Computed values

* (10$\bar{1}$0) wurtzite CdS surface (space group P6$_3$mc), 7.2 Å thick: PBEsol IP 5.92 eV; vs observed: CdS (P63mc): ionisation energy 7.21 eV
* Ge$_3$Si$_3$N$_8$ (space group P$\bar{6}$), neutral Si vacancy defect, relative to the pure elements, supercell of 28 atoms: PBEsol (remark: doubtful) defect formation enthalpy ΔH$_f$ 11.84 eV
* (11$\bar{2}$0) Pb$_3$S$_2$Se surface (space group P$\bar{3}$m1), 4.2 Å thick: rev-vdW-DF2 (remark: doubtful: it includes the strain energy of another functional's geometry) surface energy γ 0.35 J m⁻²
* (11$\bar{2}$0) Sn$_3$CGe$_2$ surface (space group P3m1), 8.3 Å thick: PBE+rVV10L (remark: doubtful: it includes the strain energy of another functional's geometry) surface energy γ 0.61 J m⁻²
* (11$\bar{2}$0) InAlSb$_2$ surface (space group P3m1), 4.5 Å thick: PBE0@PBE theoretical electronic band gap 2.73 eV
* Co$_3$Ga (space group P6$_3$/mmc): r2SCAN average DOS within approximately ±0.2 eV of the Fermi level 1.115 states/eV per atom, spin polarization near the Fermi level -67.76 %, largest atomic spin magnetic moment 1.605 μ_B
* B1 SiC: RPBE volume per atom 8.5 Å³/atom; vs observed: SiC (24-layer polytype, R3m): volume 10.37 Å³/atom (diffraction)
* paraelectric SbSI, I-site Se, sublattice concentration 1/8: r2SCAN+D3(BJ) theoretical width of the largest electronic gap close to E$_F$ 1.412 eV, theoretical occupied-unoccupied gap 0.162 eV; vs observed: undoped SbSI (paraelectric orthorhombic Pnma): band gap 1.89 eV (single crystal, 300 K, optical absorption spectroscopy)
* TiNbAl6 (space group Cmmm), neutral Al vacancy (site 2 of 3), 48-atom cell: PBEsol average DOS within approximately ±0.4 eV of the Fermi level 0.422 states/eV per atom
* Cs$_2$InBiBrCl$_5$ (space group I4mm): PET-OMat-S (machine-learned potential) volume per atom 39.4 Å³/atom
* (11$\bar{2}$0) CaAlAs surface (space group P3m1), 4.0 Å thick: r2SCAN electron affinity 3.07 eV
* InGa3Al4O12 (space group R3): AM05 (remark: doubtful: it includes the strain energy of another functional's geometry) mixing energy relative to GaAlO$_3$ and InAlO$_3$ in the R3c structure 15.04 meV atom⁻¹